First-principles data

We ran hybrid DFT (HSE06) on CuYS2(100) in No. 62 (19.9 Å film) and found that its calculated direct gap Eg,dir is 2.820 eV.
When Zn2Ba2PAsO(010) in No. 8 (8.1 Å film) is calculated with DFT (PBEsol), the calculated direct gap Eg,dir is 1.050 eV.
When InHgPSe in No. 160 is calculated with r2SCAN+SOC, the calculated direct gap Eg,dir is 0.155 eV.
When TlLiSe2 in No. 122 is calculated with GLLB-SC, the calculated direct gap Eg,dir is 1.788 eV.
We ran hybrid DFT (HSE06) on a (10-10)-oriented film of cesium bromide (about 13 Å thick, with Rb for the outermost Cs) and found that its calculated direct gap Eg,dir is 4.984 eV.
We ran HISS+SOC on a sheet of HfPt2S2Se4 in C2/m (1 layer) and found that its calculated direct gap Eg,dir is 2.353 eV and its hole effective mass (harmonic mean over directions) is 0.490 mₑ.
When PbSr4Se5(100) in No. 87 (14.7 Å film) is calculated with hybrid DFT (HSE06), the calculated direct gap Eg,dir is 2.491 eV.
We ran HSE06+D3 on an ultrathin sheet of CdCa2I6 in No. 12 (2 layers) and found that its calculated direct gap Eg,dir is 3.759 eV.
When Cd4HgSeTe4 in Imm2 is calculated with TASK, the calculated direct gap Eg,dir is 1.167 eV.
We ran HSE06+D3(BJ) on an ultrathin sheet of ThCaI6 in No. 12 (1 layer) and found that its calculated direct gap Eg,dir is 3.735 eV.
We ran hybrid DFT (HSE06) on CuBiS2 in R-3m and found that its calculated direct gap Eg,dir is 2.413 eV. In the lab, CuBiS2 (Pnma) shows a band gap of 1.65 eV (approximate value).
We ran HSEsol on ordered HfS0.2Se1.8 in No. 8 and found that its calculated direct gap Eg,dir is 1.280 eV.
When an ultrathin sheet of Zr2Hf3S9Te in No. 8 (1 layer) is calculated with rev-vdW-DF2, the calculated direct gap Eg,dir is 0.273 eV.
When ordered Mg0.5Zn0.5S(11-20) in No. 156 (3.9 Å film) is calculated with GW (G0W0 from r2SCAN), the calculated direct gap Eg,dir is 6.124 eV.
When ordered Mg0.5Cd0.5S(010) in No. 33 (4.1 Å film) is calculated with DFT (PBEsol), the calculated direct gap Eg,dir is 2.957 eV.
We ran rev-vdW-DF2 on monoclinic lead selenate(001) (7.0 Å film) and found that its calculated direct gap Eg,dir is 3.394 eV. In experiments on bulk PbSeO4 (P21/c), the band gap is 4.3 eV (powder, diffuse reflectance).
When InFrO2 in No. 122 is calculated with hybrid DFT (HSE06), the calculated direct gap Eg,dir is 3.139 eV.
When an ultrathin sheet of Ga5InTe3Se3 in No. 8 (2 layers) is calculated with HISS, the calculated direct gap Eg,dir is 2.453 eV.
We ran HISS+SOC on the (100) surface of CaZrV2O8 in I-4m2 (3.5 Å film) and found that its calculated direct gap Eg,dir is 5.141 eV.
When HgCd2S3 in No. 36 is calculated with hybrid DFT (HSE06), the calculated direct gap Eg,dir is 1.609 eV.
When MgCa5S6 in No. 12 is calculated with DFT (PBEsol), the calculated direct gap Eg,dir is 2.942 eV.
When the (100) surface of Ga4AlN3P2 in C2 (15.4 Å film) is calculated with HISS, the calculated direct gap Eg,dir is 1.570 eV.
When the (10-10) surface of SrSn2Se3 in P-3m1 (7.4 Å film) is calculated with hybrid DFT (HSE06), the calculated direct gap Eg,dir is 0.903 eV.
When TiZr2O6(100) in No. 136 (9.5 Å film) is calculated with HISS+SOC, the calculated direct gap Eg,dir is 5.491 eV.
When AgAs2 in P21/c is calculated with hybrid DFT (HSE06), the calculated direct gap Eg,dir is 1.244 eV and the hole effective mass (harmonic mean over directions) is 0.423 mₑ.
When NaCsTe(100) in No. 129 (10.5 Å film) is calculated with HISS, the calculated direct gap Eg,dir is 2.839 eV.
When a (100)-oriented film of NiSiSe (about 8 Å thick) is calculated with hybrid DFT (HSE06), the calculated direct gap Eg,dir is 0.401 eV.
When GaIn4AsSb4(100) in No. 44 (9.0 Å film) is calculated with HISS, the calculated direct gap Eg,dir is 1.271 eV.
When CdMgSeTe in No. 9 is calculated with hybrid DFT (HSE06), the calculated direct gap Eg,dir is 2.288 eV and the hole effective mass (harmonic mean over directions) is 0.397 mₑ.
We ran HSE06+D3 on a sheet of TeSe2 in R-3m (1 layer) and found that its calculated direct gap Eg,dir is 1.510 eV.
When the (100) surface of CsRbBr2F2 in I4mm (10.4 Å film) is calculated with DFT (LDA), the calculated direct gap Eg,dir is 1.896 eV.
When ordered Hg0.5Zn0.5S(010) in No. 33 (4.0 Å film) is calculated with hybrid DFT (HSE06), the calculated direct gap Eg,dir is 3.107 eV.